Computed values

1. AgCoMg₂ [P4/mmm, No. 123]: LAK mean atomic volume 16.3 Å³ per atom
2. red ZnP₂, -0.75% uniaxial strain along [001]: DFT-PBEsol (remark: without LO-TO splitting) maximum zone-center phonon frequency (no LO-TO splitting) 476 cm-1
3. CdCsCl₂Br [P4/mmm, No. 123]: B3LYP mean atomic volume 32.7 Å³ per atom
4. alpha-Cr₂Ti, +1% uniaxial strain along [111]: DFT (LDA) mean atomic volume 12.6 Å³ per atom [lab value: unstrained Cr2Ti (P63/mmc): volume = 14.05 Å³/atom (diffraction)]
5. Ta₂Hf₂CN₃ [Cmmm, No. 65]: DFT-HSE06 mean density of states in a window of roughly ±0.2 eV centred on E_F 0.276 states/eV per atom
6. NiTi₃Ta₂ [R3̄m, No. 166]: DFT-PBEsol (remark: without LO-TO splitting) maximum zone-center phonon frequency (no LO-TO splitting) 387 cm-1
7. CdHgZn2S4 [R3m], -4.5% uniaxial strain along [11-20]: DFT-PBEsol mean atomic volume 21.6 Å³ per atom
8. TiCu₃LiTe₄ [P4̄3m, No. 215], +3% biaxial strain in the (111) plane: PET-MAD-S 1.6 (machine-learned potential) lowest optical-branch frequency at the BZ center (negative for an imaginary mode) 55.93 cm-1
9. NiBa₃O₄ [I4/mmm, No. 139]: DFT-HSE06 (remark: doubtful) reciprocal of the direction-averaged inverse hole effective mass 1.980 m₀
10. OsTi₂ [P3̄m1, No. 164]: SevenNet-l3i5 (machine-learned potential) C44 46.23 GPa, ν_H 0.390, polycrystalline P-wave velocity 4.974 km s⁻¹, polycrystalline transverse sound velocity 2.114 km s⁻¹, Debye temperature from elastic wave velocities 285.7 K
11. ZnAu₂MgBa [I4̄m2, No. 119]: DFT-PBEsol enthalpy of formation -0.54 eV per atom
12. TaZn₂N₃ [Cmc2₁, No. 36]: DFT-PBEsol lowest optical-branch frequency at the BZ center (negative for an imaginary mode) 91.43 cm-1, directionally averaged lattice thermal conductivity κ_L at 300 K 22.19 W/m·K, average lattice thermal conductivity of the isotopically pure crystal at 300 K 23.31 W/m·K
13. NaO₃ [P2₁, No. 4], -0.5% uniaxial strain along [001]: DFT-PBEsol mean atomic volume 13.4 Å³ per atom [lab value: unstrained NaO3 (Imm2): volume = 13.33 Å³/atom (diffraction)]
14. YCaGe₂ [Amm2, No. 38], on the lattice of CaYSi2: HSEsol mean density of states in a window of roughly ±0.2 eV centred on E_F 0.422 states/eV per atom, average v_F 4.607 10⁵ m/s
15. Li7TaO6 [R3], -0.75% biaxial strain in the (11-20) plane: DFT-PBEsol (remark: without LO-TO splitting) maximum zone-center phonon frequency (no LO-TO splitting) 747 cm-1
16. VGeP [P4/nmm]: DFT-r2SCAN lowest optical-branch frequency at the BZ center (negative for an imaginary mode) 121.4 cm-1
17. Be2SnGeP4 [I-4], -1.5% biaxial strain in the (001) plane, other dimensions held: DD-RSH-CAM calculated electronic band gap 1.57 eV
18. RbKSe5 [Cm]: DFT-PBEsol mean atomic volume 28.8 Å³ per atom
19. In₂S₂Se [Immm, No. 71]: rev-vdW-DF2 (remark: doubtful: the gap is so narrow that the bands may be inverted) CBM effective mass 0.07 m₀
20. SBr [Aea2, No. 41], at 6 GPa: PBEsol+D3 mean atomic volume 20.7 Å³ per atom [lab value: SBr (Aea2) at ambient pressure: volume = 30.02 Å³/atom (diffraction)]
21. GaInLi₂O₄ [I4̄, No. 82], at 6 GPa: DFT-HSE06 lowest optical-branch frequency at the BZ center (negative for an imaginary mode) 156.7 cm-1
22. HgCaO₂ [P6₃/mmc, No. 194]: DFT-PBEsol lowest optical-branch frequency at the BZ center (negative for an imaginary mode) 24.99 cm-1, mean electronic dielectric constant ε_∞ 4.245, n_∞ (orientational average) 2.060, refractive index difference n_e − n_o 0.300
23. AlSc₂N₃ [P2/m, No. 10]: DFT-PBEsol enthalpy of formation -1.74 eV per atom
24. ScCuPtSn [F-43m]: PET-MAD-S 1.6 (machine-learned potential) (remark: without LO-TO splitting) maximum zone-center phonon frequency (no LO-TO splitting) 212 cm-1
25. Zn₄CuPt [C2/m, No. 12]: DFT-PBEsol lowest optical-branch frequency at the BZ center (negative for an imaginary mode) 83.17 cm-1, total EPC strength λ 0.416, electron mean free path at 300 K 10.78 nm
26. RuTi₂Zr₂ [R3̄m, No. 166]: DFT-PBEsol mean density of states in a window of roughly ±0.2 eV centred on E_F 0.815 states/eV per atom, isotropic shear modulus μ (Hill approximation) 61.13 GPa, E_VRH 159.2 GPa, C11 213.4 GPa, C12 101.1 GPa, C13 88.67 GPa
27. rhombohedral CuLaO₃, +2.4% uniaxial strain along [11-20], other dimensions held: DFT-PBEsol lowest optical-branch frequency at the BZ center (negative for an imaginary mode) 50.04 cm-1
28. Ni2CuIn3 [Cmmm]: MACE-MPA-0 (machine-learned potential) (remark: without LO-TO splitting) maximum zone-center phonon frequency (no LO-TO splitting) 216 cm-1
29. Al₂ZrSr₃O₉ [P3̄m1, No. 164]: DFT-r2SCAN mean atomic volume 12.0 Å³ per atom
30. Zn₆NbZr [P4/mmm, No. 123]: DFT-r2SCAN phonon contribution to the basal-plane electrical resistivity at 300 K 26.75 μΩ cm, phonon resistivity ρ_ph parallel to c at T = 300 K 32.37 μΩ cm, total EPC strength λ 0.391, electron mean free path at 300 K 6.314 nm
31. BiSrAsO₆ [P312, No. 149]: DFT-PBEsol enthalpy of formation -1.65 eV per atom
32. tetragonal PbBaO₃ [I4/mcm, No. 140], -1% biaxial strain in the (100) plane: DFT-r2SCAN lowest optical-branch frequency at the BZ center (negative for an imaginary mode) -68.42 cm-1